{"compound": "A15 PbNb3", "space_group": "Pm-3n", "method": "SCAN", "average volume per atom [Å3/atom]": 19.0, "experiment": "volume = 18.96 Å³/atom (diffraction)"}
{"compound": "SbO2", "space_group": "Pna21", "method": "r2SCAN", "average volume per atom [Å3/atom]": 13.0, "experiment": "volume = 12.90 Å³/atom (diffraction)"}
{"compound": "SnSr2Se5", "space_group": "P21212", "method": "PBEsol", "average volume per atom [Å3/atom]": 26.3, "experiment": "volume = 26.99 Å³/atom (293 K, diffraction)"}
{"compound": "Ga4Pb4GeS12", "space_group": "P-421c", "method": "revPBE+D3", "average volume per atom [Å3/atom]": 22.6, "experiment": "volume = 23.43 Å³/atom (293 K, diffraction)"}